In experiments on BaIrO3 (3C), the Debye temperature is 335 K (calorimetric, low-temperature specific heat). With BLYP, we obtain for cubic perovskite barium iridate a longitudinal speed of sound of 4.87 km/s, a transverse speed of sound of 2.38 km/s and a Debye temperature of 327 K.
Experiment gives La2O2(SO4) (C2/c) a Debye temperature of 360 K (powder, calorimetric, common value for Y, La, Eu compounds, ±50 K). Calculations on lanthanum oxysulfate (C2/c) with revPBE yield a longitudinal speed of sound of 5.06 km/s, a transverse speed of sound of 2.49 km/s and a Debye temperature of 339 K.
Measurements on Ti2LiO4 (Fd-3m) find a Debye temperature of 685 K (spinel, 10 K, calorimetric, specific heat T^3 term). Calculations on Ti2LiO4 spinel with AM05 yield a longitudinal speed of sound of 7.80 km/s, a transverse speed of sound of 4.30 km/s and a Debye temperature of 650 K.
In the lab, Fe3Si (Fm-3m) shows a Debye temperature of 435 K. With rVV10, we obtain for D03 triiron silicide a longitudinal speed of sound of 6.76 km/s, a transverse speed of sound of 3.67 km/s and a Debye temperature of 538 K.
Experimentally, V2CAs (P63/mmc) has a Debye temperature of 444 K (211 MAX phase, calorimetric). Calculations on V2CAs MAX phase with revPBE yield a longitudinal speed of sound of 7.24 km/s, a transverse speed of sound of 4.13 km/s and a Debye temperature of 591 K.
When FeS2 (Pa-3) is measured, the longitudinal speed of sound is 8.1 km/s (pyrite, isotropic polycrystalline average), the transverse speed of sound is 5.45 km/s (pyrite) and the Debye temperature is 630 K (calorimetric, Debye fit near T/theta = 0.3). With rVV10, we obtain for pyrite FeS2 (Pa-3) a longitudinal speed of sound of 7.97 km/s, a transverse speed of sound of 5.05 km/s and a Debye temperature of 688 K.
Experimentally, CeB6 (Pm-3m) has a Debye temperature of 520 K (diffraction, x-ray). With revPBE, we obtain for cerium hexaboride (Pm-3m) a longitudinal speed of sound of 8.13 km/s, a transverse speed of sound of 4.91 km/s and a Debye temperature of 718 K.
Experiment gives Sm (R-3m) a longitudinal speed of sound of 2.89 km/s, a transverse speed of sound of 1.618 km/s (293 K) and a Debye temperature of 166 K (rhombohedral, mean value). Calculations on alpha-Sm (R-3m) with OFR2 yield a longitudinal speed of sound of 2.99 km/s, a transverse speed of sound of 1.75 km/s and a Debye temperature of 179 K.
When Os2CsO6 (Fd-3m) is measured, the Debye temperature is 232 K (β-pyrochlore). With DFT-r2SCAN, we obtain for beta-pyrochlore Os2CsO6 a longitudinal speed of sound of 5.81 km/s, a transverse speed of sound of 3.38 km/s and a Debye temperature of 457 K.
In experiments on LuNi2B2C (I4/mmm), the Debye temperature is 360 K (calorimetric, specific heat). With rev-vdW-DF2, we obtain for LuNi2B2C (I4/mmm) a longitudinal speed of sound of 5.87 km/s, a transverse speed of sound of 2.96 km/s and a Debye temperature of 446 K.
Measurements on IrSb3 (Im-3) find a longitudinal speed of sound of 4675 m/s (skutterudite, 298 K, ultrasonic), a transverse speed of sound of 2717 m/s (skutterudite, 298 K, ultrasonic) and a Debye temperature of 303 K (skutterudite). With vdW-DF2, we obtain for IrSb3 (Im-3) a longitudinal speed of sound of 4.08 km/s, a transverse speed of sound of 2.43 km/s and a Debye temperature of 261 K.
Experimentally, MgAl2O4 (Fd-3m) has a longitudinal speed of sound of 9.714 km/s (spinel, single crystal, 298 K, Hill average from single-crystal elastic constants, ultrasonic pulse), a transverse speed of sound of 5.66 km/s (spinel) and a Debye temperature of 863 K (298 K, from elastic constants). With rVV10, we obtain for MgAl2O4 spinel (Fd-3m) a longitudinal speed of sound of 9.50 km/s, a transverse speed of sound of 5.32 km/s and a Debye temperature of 812 K.
Experiment gives LuH2 (Fm-3m) a Debye temperature of 361 K. Calculations on fluorite-type lutetium dihydride with BEEF-vdW yield a longitudinal speed of sound of 4.26 km/s, a transverse speed of sound of 2.52 km/s and a Debye temperature of 375 K.
Experiment gives K (Im-3m) a longitudinal speed of sound of 2.597 km/s, a transverse speed of sound of 1.12 km/s (cubic, 0 K) and a Debye temperature of 99 K (average value). With DFT (LDA), we obtain for potassium (Im-3m) a longitudinal speed of sound of 2.53 km/s, a transverse speed of sound of 1.20 km/s and a Debye temperature of 93.5 K.
In experiments on Ti2O3 (R-3c), the longitudinal speed of sound is 8.535 km/s (α-Al2O3 type, 296 K, Hill average of single-crystal constants, ultrasonic pulse), the transverse speed of sound is 4.543 km/s (α-Al2O3 type, 296 K, Hill average of single-crystal constants, ultrasonic pulse) and the Debye temperature is 674 K (calorimetric, specific heat). With r²SCAN+D3, we obtain for corundum-type Ti2O3 (R-3c) a longitudinal speed of sound of 8.87 km/s, a transverse speed of sound of 4.58 km/s and a Debye temperature of 701 K.
Experiment gives Rh3Hf (Pm-3m) a Debye temperature of 400 K (Cu3Au type, calorimetric, annealed 3 h at 1700 °C, low-temperature specific heat). With vdW-DF3-opt2, we obtain for Rh3Hf (Pm-3m) a longitudinal speed of sound of 5.46 km/s, a transverse speed of sound of 3.02 km/s and a Debye temperature of 403 K.
When SnZrNi2 (Fm-3m) is measured, the Debye temperature is 318 K (calorimetric, low-temperature specific heat). Calculations on Heusler SnZrNi2 with DFT (LDA) yield a longitudinal speed of sound of 5.21 km/s, a transverse speed of sound of 2.43 km/s and a Debye temperature of 328 K.
In experiments on Al20V2La (Fd-3m), the Debye temperature is 525 K (CeCr2Al20-type cubic, ceramic, calorimetric, heat capacity). With DFT-PBEsol, we obtain for Al20V2La (Fd-3m) a longitudinal speed of sound of 7.24 km/s, a transverse speed of sound of 4.31 km/s and a Debye temperature of 557 K.
When In4Se3 (Pnnm) is measured, the longitudinal speed of sound is 3.15 km/s (polycrystal, ultrasonic measurement), the transverse speed of sound is 1.81 km/s (polycrystal, ultrasonic measurement) and the Debye temperature is 198 K (from elastic constants, ultrasonic pulse-echo). Calculations on tetraindium triselenide (Pnnm) with DFT-PBEsol yield a longitudinal speed of sound of 3.09 km/s, a transverse speed of sound of 1.70 km/s and a Debye temperature of 186 K.
Measurements on Y (P63/mmc) find a longitudinal speed of sound of 4280 m/s, or 4.28 km/s (α), a transverse speed of sound of 2.52 km/s and a Debye temperature of 248 K (calorimetric, limit T to 0 K). With DFT (LDA), we obtain for hcp yttrium a longitudinal speed of sound of 3.97 km/s, a transverse speed of sound of 2.27 km/s and a Debye temperature of 242 K.
With rev-vdW-DF2, we obtain for ZrSiS (P4/nmm) a longitudinal speed of sound of 7.24 km/s, a transverse speed of sound of 4.36 km/s and a Debye temperature of 557 K.
Experimentally, CaWO4 (I41/a) has a longitudinal speed of sound of 4.553 km/s (tetragonal, 295 K, Hill average of measured adiabatic single-crystal elastic constants), a transverse speed of sound of 2.465 km/s (tetragonal, 295 K, Hill average of single-crystal elastic constants) and a Debye temperature of 349.1 K (tetragonal, 293 K, from elastic constants, Hill average of single-crystal elastic constants). With DFT-PBE, we obtain for CaWO4 (I41/a) a longitudinal speed of sound of 4.42 km/s, a transverse speed of sound of 2.34 km/s and a Debye temperature of 325 K.
In the lab, Na (Im-3m) shows a longitudinal speed of sound of 3310 m/s, or 3.31 km/s (293 K), a transverse speed of sound of 1.7 km/s (293 K) and a Debye temperature of 158 K (low temperature limit). With DFT-PBE, we obtain for Na (Im-3m) a longitudinal speed of sound of 3.34 km/s, a transverse speed of sound of 1.64 km/s and a Debye temperature of 152 K.
Experimentally, ZnGeAs2 (I-42d) has a transverse speed of sound of 2.73 km/s and a Debye temperature of 263 K (from elastic constants). With DFT-PBEsol, we obtain for chalcopyrite ZnGeAs2 (I-42d) a longitudinal speed of sound of 4.77 km/s, a transverse speed of sound of 2.74 km/s and a Debye temperature of 319 K.
As measured, HgSe (F-43m) has a Debye temperature of 151 K (zincblende, from elastic constants, low-temperature limit). Calculations on zinc-blende HgSe (F-43m) with optB86b-vdW yield a longitudinal speed of sound of 2.84 km/s, a transverse speed of sound of 1.23 km/s and a Debye temperature of 131 K.
When CsI (Pm-3m) is measured, the longitudinal speed of sound is 2.212 km/s (CsCl structure, polycrystal, derived from elastic constants and density, VRH average), the transverse speed of sound is 1.267 km/s (CsCl structure, polycrystal, derived from elastic constants and density, VRH average) and the Debye temperature is 114 K (from elastic constants). Calculations on CsCl-type CsI (Pm-3m) with r²SCAN+rVV10 yield a longitudinal speed of sound of 2.40 km/s, a transverse speed of sound of 1.41 km/s and a Debye temperature of 129 K.
In experiments on La3Te4 (I-43d), the Debye temperature is 205 K (calorimetric, low-temperature heat capacity). Calculations on La3Te4 (I-43d) with revPBE+D3 yield a longitudinal speed of sound of 3.71 km/s, a transverse speed of sound of 2.06 km/s and a Debye temperature of 218 K.
Calculations on marcasite-type ruthenium diantimonide with DFT-r2SCAN yield a longitudinal speed of sound of 5.26 km/s and a transverse speed of sound of 3.16 km/s.
When YS (Fm-3m) is measured, the longitudinal speed of sound is 5794 m/s (NaCl type, polycrystal), the transverse speed of sound is 3181 m/s (NaCl type, polycrystal) and the Debye temperature is 358 K (single crystal, calorimetric, low-temperature specific heat). With revPBE+D3, we obtain for B1 yttrium monosulfide a longitudinal speed of sound of 5.81 km/s, a transverse speed of sound of 3.11 km/s and a Debye temperature of 348 K.
As measured, HfN (Fm-3m) has a Debye temperature of 291 K (NaCl type, 298 K, diffraction, X-ray Debye-Waller factors). With vdW-DF2, we obtain for rock-salt hafnium nitride (Fm-3m) a longitudinal speed of sound of 5.65 km/s, a transverse speed of sound of 3.15 km/s and a Debye temperature of 447 K.
As measured, Tl2Ba2CaCu2O8 (I4/mmm) has a Debye temperature of 260 K (calorimetric). Calculations on Tl2Ba2CaCu2O8 (I4/mmm) with RPBE yield a longitudinal speed of sound of 4.10 km/s, a transverse speed of sound of 2.28 km/s and a Debye temperature of 298 K.
Experiment gives ZnSb (Pbca) a longitudinal speed of sound of 3.91 km/s (at room temperature, from ultrasonic elastic constants), a transverse speed of sound of 2.206 km/s (polycrystal, 295 K, ultrasonic pulse-echo) and a Debye temperature of 225 K (orthorhombic, 80 K). With r²SCAN+rVV10, we obtain for CdSb-type zinc monoantimonide a longitudinal speed of sound of 4.06 km/s, a transverse speed of sound of 2.36 km/s and a Debye temperature of 269 K.